{"formula": "Ti2PBr", "sg": "P-6m2", "case": "+2% biaxial strain in the (0001) plane, other dimensions held", "xc": "PET-OMAD-S (machine-learned potential)", "energy relative to the unstrained cell [meV/atom]": 6.315, "mean in-plane stress, positive in tension [GPa]": 2.807}
{"formula": "MgH4O2Cl2", "sg": "C2/m", "case": "+2.25% shear strain between [001] and [010]", "xc": "PBE", "energy relative to the unstrained cell [meV/atom]": 0.080, "shear stress [GPa]": 0.083}
{"formula": "NaGe₅", "sg": "P4̄2₁m", "case": "-1% strain applied along the [110] axis", "xc": "r2SCAN", "lattice constant a [Å]": 5.593, "lattice constant c [Å]": 7.868, "density [g/cm³]": 5.212, "mean distance to the nearest neighbour [Å]": 2.534, "shortest distance from Na to its first shell of neighbours [Å]": 2.734, "longest distance from Na to its first shell of neighbours [Å]": 3.270}
{"formula": "MoRu₂Al", "sg": "Fm3̄m", "case": "lattice parameters set to TaRu₂Al values", "xc": "PBE", "mean distance to the nearest neighbour [Å]": 2.677, "mean distance from the Mo site to its 8 nearest neighbours [Å]": 2.677}
{"formula": "β-SnSe", "sg": "Cmcm", "case": "-1% biaxial strain in the (010) plane", "xc": "LDA", "volume [Å³/atom]": 25.0, "observed": "unstrained SnSe (Fm-3m): volume = 27.27 Å³/atom (diffraction)"}
{"formula": "TlGaSSe", "case": "sheet", "xc": "HSE06", "remark": "doubtful", "ionization energy [eV]": 5.75}
{"formula": "YPd₂Sb₂", "sg": "P4/nmm", "xc": "PET-MAD-S 1.6 (machine-learned potential)", "energy of formation [eV/atom]": -0.77}
{"formula": "PdAg", "sg": "P6̄m2", "xc": "EAM (force field)", "volume [Å³/atom]": 15.8}
{"formula": "Li₄SiO₄", "sg": "Cmcm", "xc": "PBEsol", "transverse speed of sound in a polycrystal [km/s]": 4.766, "elastic Debye temperature [K]": 757.8}
{"formula": "MgZnSe₂", "sg": "P3m1", "xc": "LDA", "computed band gap [eV]": 1.45}
{"formula": "CdMgSSe", "sg": "P3m1", "case": "ε_biax = -0.75% in the (0001) plane", "xc": "HSE06@PBE", "computed band gap [eV]": 2.53}
{"formula": "PdNiSi", "sg": "P6₃/mmc", "xc": "rSCAN", "remark": "doubtful: it includes the strain energy of another functional's geometry", "energy of formation [eV/atom]": -0.44}
{"formula": "Ge₂InTaO₆", "sg": "P4/mmm", "xc": "PBE", "lowest optical phonon at the zone centre (negative if imaginary) [cm⁻¹]": -287.0}
{"formula": "CdSeO₃", "sg": "Pnma", "case": "ε_biax = +2.4% in the (010) plane", "xc": "rSCAN", "computed smallest direct gap [eV]": 3.918}
{"formula": "LiNbO3-type ZnTiO3", "sg": "R3c", "case": "+0.5% uniaxial strain along [1-100]", "xc": "PET-OMAD-S (machine-learned potential)", "energy relative to the unstrained cell [meV/atom]": 0.156, "uniaxial stress, positive in tension [GPa]": 1.020}
{"formula": "K₂ClBr", "sg": "R3̄m", "case": "+2.25% equibiaxial strain in (0001), other strain components zero", "xc": "PBEsol", "lowest optical phonon at the zone centre (negative if imaginary) [cm⁻¹]": 79.27}
{"formula": "IrRhCo₂", "sg": "Cm", "case": "+1% strain applied along the [010] axis", "xc": "TPSS", "density of states within about 0.2 eV of the Fermi level [states/eV per atom]": 1.419, "mean Fermi velocity [10⁵ m/s]": 2.992, "spin polarisation near the Fermi level [%]": -6.12, "largest spin moment on one atom [μB]": 1.381}
{"formula": "Cs₃Bi₇Se₁₂", "sg": "Cm", "case": "+2% strain applied along the [100] axis", "xc": "PBEsol", "volume [Å³/atom]": 32.8, "observed": "unstrained Cs3Bi7Se12 (Cm): volume = 33.29 Å³/atom (293 K, diffraction)"}
{"formula": "Sn₃GeS₈", "case": "2D slab, uniaxial strain of +3% parallel to the shortest primitive vector, no Poisson relaxation", "xc": "r2SCAN", "mean electron mass [m_e]": 0.42}
{"formula": "CaSnO₃", "sg": "R3m", "xc": "HSE06@PBE", "computed band gap [eV]": 3.59, "observed": "CaSnO3 (orthorhombic perovskite, Pnma): band gap = 4.4 eV"}
{"formula": "AgCl", "case": "sheet", "xc": "PBEsol+D3(BJ)", "computed smallest direct gap [eV]": 1.977}
{"formula": "Sr₂H₂ClBr", "sg": "P4mm", "case": "at p = 12 GPa", "xc": "PBEsol", "volume [Å³/atom]": 16.4}
{"formula": "MoO3", "case": "sheet, +1% biaxial strain in its plane", "xc": "HSE06@PBE", "ionization energy [eV]": 9.64}
{"formula": "PdNi3Si4", "sg": "Pm", "xc": "PBE", "density of states within about 0.2 eV of the Fermi level [states/eV per atom]": 0.262}
{"formula": "LiNbBr₃", "sg": "P6₃/mmc", "xc": "SevenNet-l3i5 (machine-learned potential)", "remark": "doubtful: it relaxed to a cell whose proportions differ from the given one's by over 8%", "lowest optical phonon at the zone centre (negative if imaginary) [cm⁻¹]": -164.5}
{"formula": "NaLiNb2O6", "sg": "R32", "xc": "PBE", "volume [Å³/atom]": 11.6}
{"formula": "LuNi₂B₂Ge", "sg": "I4/mmm", "xc": "PBEsol", "energy of formation [eV/atom]": -0.15}
{"formula": "HfTiNi₆", "sg": "P6̄m2", "xc": "PBE", "remark": "doubtful", "density of states within about 0.2 eV of the Fermi level [states/eV per atom]": 0.252}
{"formula": "TaCo₂", "sg": "Fd3̄m", "xc": "LDA", "net moment [μB/atom]": 0.06}
{"formula": "NaScSe₂O₆", "sg": "Pnma", "case": "shear strain of +4.5% between the [010] and [100] directions", "xc": "LDA", "computed smallest direct gap [eV]": 3.734, "observed": "unstrained NaScSe2O6 (Pnma): optical gap = 5.5 eV (298 K, UV-vis diffuse reflectance)"}
{"formula": "HfZr₃Nb₂N₆", "sg": "P3m1", "case": "ε_biax = -1% in the (0001) plane", "xc": "PBEsol", "lattice constant a [Å]": 3.147, "lattice constant c [Å]": 15.61, "density [g/cm³]": 8.956, "mean distance to the nearest neighbour [Å]": 2.225, "shortest distance from Hf to its first shell of neighbours [Å]": 2.222, "longest distance from Hf to its first shell of neighbours [Å]": 2.224}
{"formula": "In4Ga4SSe7", "sg": "Pm", "xc": "PET-MAD-S 1.6+D3(BJ) (machine-learned potential)", "lowest optical phonon at the zone centre (negative if imaginary) [cm⁻¹]": 19.28}